DFT results

formula & symmetry & system & measured & method & remark & result \\
\hline
Ca$_{4}$NBiTe & Cmcm & - & - & PET-OMat-S (machine-learned potential) & - & cell volume per atom 27.0 Å³ per atom \\
CaMg$_{5}$Ge$_{2}$O$_{2}$ & Imm2 & - & - & TPSS & doubtful: it includes the strain energy of another functional's geometry & enthalpy of formation -1.21 eV/atom \\
CuAuSn & I4/mmm & +0.5% (001) biaxial strain & - & DFT-HSE06 & - & cell volume per atom 18.4 Å³ per atom \\
chalcopyrite CdGeAs$_{2}$ & I-42d & uniaxial strain ε = +3% along [110] & - & DFT-PBEsol & - & minimum optical phonon frequency ω$_{min}$ at the Γ point (imaginary modes negative) 41.90 cm-1 \\
MgZn2O3 & I-4m2 & -2.25% biaxial strain in the (110) plane & - & PBEsol+D3 & - & cell volume per atom 11.6 Å³ per atom \\
Rb$_{3}$ScCl$_{6}$ & R-3 & - & - & DFT-r2SCAN & doubtful & electron effective mass m* 5.47 m_e \\
PdSi & Cmcm & - & PdSi (Pnma): formation enthalpy -57.7 kJ/mol, or -0.299 eV/atom (298 K) & LAK & doubtful: it includes the strain energy of another functional's geometry & enthalpy of formation -0.16 eV/atom \\
Na$_{2}$InAlSe$_{4}$ & I-4 & - & - & r2SCAN+SOC & - & cell volume per atom 28.2 Å³ per atom \\
Pd$_{2}$CuAl & P4/mmm & - & - & r2SCAN+rVV10 & - & basal-plane resistivity scaling figure of merit (ρ$_{0λ}$) 21.86 10⁻¹⁶ Ω m²; (ρλ)_c 12.38 10⁻¹⁶ Ω m² \\
YScIn$_{2}$N$_{4}$ & I4/mmm & - & - & PET-OMat-S+D3(BJ) (machine-learned potential) & - & stiffness matrix element C44 111.7 GPa; Poisson's ratio (Voigt–Reuss–Hill average) 0.232; aggregate compressional wave velocity V$_{P}$ 6.829 km/s; transverse sound velocity v$_{t}$ of the polycrystalline aggregate 4.036 km/s; θ$_{D}$ from elastic constants 568.3 K \\
CsBrF$_{6}$ & R-3m & +2.25% (11-20) biaxial strain & unstrained CsBrF6 (R-3): highest zone-centre phonon 562 cm⁻¹ (powder, Raman) & DFT-HSE06 & without LO-TO splitting & maximum zone-center phonon frequency (no LO-TO splitting) 591 cm-1 \\
ZnAlCl$_{4}$ & P-1 & - & - & HSE06+D3(BJ) & - & polycrystalline shear modulus in the Voigt-Reuss-Hill approximation 7.28 GPa; Hill Young's modulus E$_{H}$ 17.46 GPa; maximum phonon frequency at Γ (simulation cell) 553.6 cm-1; Poisson's ratio (Voigt–Reuss–Hill average) 0.199 \\